{"compound": "BeGeAs₂", "space_group": "#122", "system": "temperature: 300", "method": "HSE06", "lattice thermal conductivity along c at 300 K by the Boltzmann equation in HSE06 [W/(m K)]": 48.48}
{"compound": "ZrO2", "space_group": "P42/nmc", "system": "temperature: 300, grain: 20", "experiment": "thermal conductivity = 3 W/(m K) (tetragonal, ceramic, yttria-stabilised (Y-TZP))", "method": "HSE06", "lattice thermal conductivity along c at 300 K by the Boltzmann equation in HSE06 [W/(m K)]": 3.81}
{"compound": "Ba₃Lu₂YInO₉", "space_group": "#146", "system": "temperature: 300", "method": "HSE06", "lattice thermal conductivity along c at 300 K by the Boltzmann equation in HSE06 [W/(m K)]": 1.90}
{"compound": "ZrSnO₄", "space_group": "#65", "system": "temperature: 300", "method": "HSE06", "lattice thermal conductivity along c at 300 K by the Boltzmann equation in HSE06 [W/(m K)]": 41.21}
{"compound": "ScAlTeO₆", "space_group": "#102", "system": "temperature: 300", "method": "HSE06", "lattice thermal conductivity along c at 300 K by the Boltzmann equation in HSE06 [W/(m K)]": 17.68}
{"compound": "sodium lutetium fluoride", "space_group": "#143", "system": "temperature: 300", "method": "HSE06", "lattice thermal conductivity along c at 300 K by the Boltzmann equation in HSE06 [W/(m K)]": 2.15}
{"compound": "Hg₂Cd₂GeS₆", "space_group": "#9", "system": "temperature: 300", "method": "HSE06", "lattice thermal conductivity along c at 300 K by the Boltzmann equation in HSE06 [W/(m K)]": 1.02}
{"compound": "NaAuO2", "space_group": "C2/m", "system": "temperature: 300", "method": "HSE06", "lattice thermal conductivity along c at 300 K by the Boltzmann equation in HSE06 [W/(m K)]": 3.89}
{"compound": "chalcopyrite NaPN2", "space_group": "I-42d", "system": "temperature: 300", "method": "HSE06", "lattice thermal conductivity along c at 300 K by the Boltzmann equation in HSE06 [W/(m K)]": 14.64}
{"compound": "HgNb₂O₆", "space_group": "#60", "system": "temperature: 300", "method": "HSE06", "lattice thermal conductivity along c at 300 K by the Boltzmann equation in HSE06 [W/(m K)]": 2.74}
{"compound": "PtSnO₄", "space_group": "#65", "system": "temperature: 300", "method": "HSE06", "lattice thermal conductivity along c at 300 K by the Boltzmann equation in HSE06 [W/(m K)]": 91.62}
{"compound": "TiGeO₄", "space_group": "#119", "system": "temperature: 300", "method": "HSE06", "lattice thermal conductivity along c at 300 K by the Boltzmann equation in HSE06 [W/(m K)]": 17.59}
{"compound": "Be₄SeO₇", "space_group": "#186", "system": "temperature: 300", "method": "HSE06", "lattice thermal conductivity along c at 300 K by the Boltzmann equation in HSE06 [W/(m K)]": 50.77}
{"compound": "As₂TeO₈", "space_group": "#14", "system": "temperature: 300", "method": "HSE06", "lattice thermal conductivity along c at 300 K by the Boltzmann equation in HSE06 [W/(m K)]": 13.96}
{"compound": "TlCdSbS₃", "space_group": "#31", "system": "temperature: 300", "method": "HSE06", "lattice thermal conductivity along c at 300 K by the Boltzmann equation in HSE06 [W/(m K)]": 0.41}
{"compound": "praseodymium oxysulfide", "space_group": "#164", "system": "temperature: 300", "method": "HSE06", "lattice thermal conductivity along c at 300 K by the Boltzmann equation in HSE06 [W/(m K)]": 9.78}
{"compound": "Ba₃SiTe₄Br₂", "space_group": "#36", "system": "temperature: 300", "method": "HSE06", "lattice thermal conductivity along c at 300 K by the Boltzmann equation in HSE06 [W/(m K)]": 0.87}
{"compound": "Cs₂ZrBi₂", "space_group": "#72", "system": "temperature: 300", "method": "HSE06", "lattice thermal conductivity along c at 300 K by the Boltzmann equation in HSE06 [W/(m K)]": 1.10}
{"compound": "AlGeAs", "space_group": "#156", "system": "temperature: 300", "method": "HSE06", "lattice thermal conductivity along c at 300 K by the Boltzmann equation in HSE06 [W/(m K)]": 37.19}
{"compound": "wurtzite aluminum arsenide", "space_group": "#186", "system": "temperature: 300", "experiment": "AlAs (zincblende, F-43m): thermal conductivity = 0.8 W/(cm K), or 80 W/(m K)", "method": "HSE06", "lattice thermal conductivity along c at 300 K by the Boltzmann equation in HSE06 [W/(m K)]": 79.58}
{"compound": "aluminium oxide", "space_group": "#36", "system": "temperature: 300", "experiment": "Al2O3 (corundum, R-3c): thermal conductivity = 38.9 W/(m K) (along c, 298 K)", "method": "HSE06", "lattice thermal conductivity along c at 300 K by the Boltzmann equation in HSE06 [W/(m K)]": 37.37}
{"compound": "Be₂Nb₂O₇", "space_group": "#2", "system": "temperature: 300", "method": "HSE06", "lattice thermal conductivity along c at 300 K by the Boltzmann equation in HSE06 [W/(m K)]": 9.62}
{"compound": "IrSiS", "space_group": "#14", "system": "temperature: 300", "method": "HSE06", "lattice thermal conductivity along c at 300 K by the Boltzmann equation in HSE06 [W/(m K)]": 37.52}
{"compound": "Au₆SnGe₃Si₆P₁₂", "space_group": "#160", "system": "temperature: 300", "method": "HSE06", "lattice thermal conductivity along c at 300 K by the Boltzmann equation in HSE06 [W/(m K)]": 0.61}
{"compound": "Ga₂OF₄", "space_group": "#14", "system": "temperature: 300", "method": "HSE06", "lattice thermal conductivity along c at 300 K by the Boltzmann equation in HSE06 [W/(m K)]": 4.83}
{"compound": "Mg₁₂Se₂S₂₁", "space_group": "#143", "system": "temperature: 300", "method": "HSE06", "lattice thermal conductivity along c at 300 K by the Boltzmann equation in HSE06 [W/(m K)]": 1.61}
{"compound": "calcium orthovanadate", "space_group": "#14", "system": "temperature: 300", "experiment": "Ca3V2O8 (R3c): thermal conductivity = 0.014 W/(cm K) (single crystal)", "method": "HSE06", "lattice thermal conductivity along c at 300 K by the Boltzmann equation in HSE06 [W/(m K)]": 2.31}
{"compound": "kyanite (Al₂SiO₅)", "system": "temperature: 300", "experiment": "thermal conductivity = 14.2 W/(m K) (kyanite, polycrystal, 298 K)", "method": "HSE06", "lattice thermal conductivity along c at 300 K by the Boltzmann equation in HSE06 [W/(m K)]": 23.03}
{"compound": "NaGa3N3H", "space_group": "P3m1", "system": "temperature: 300", "method": "HSE06", "lattice thermal conductivity along c at 300 K by the Boltzmann equation in HSE06 [W/(m K)]": 6.62}
{"compound": "WSeS", "space_group": "P-6m2", "system": "temperature: 300", "method": "HSE06+D3", "lattice thermal conductivity along c at 300 K by the Boltzmann equation in HSE06 [W/(m K)]": 3.73}
{"compound": "aluminium niobate", "space_group": "#109", "system": "temperature: 300", "experiment": "AlNbO4 (C2/m): thermal conductivity = 2 W/(m K) (polycrystal, 90.6% dense, 298 K, laser flash with DSC heat capacity)", "method": "HSE06", "lattice thermal conductivity along c at 300 K by the Boltzmann equation in HSE06 [W/(m K)]": 6.07}
{"compound": "Sr₂Pr₂As₃Br", "space_group": "#166", "system": "temperature: 300", "method": "HSE06", "lattice thermal conductivity along c at 300 K by the Boltzmann equation in HSE06 [W/(m K)]": 1.16}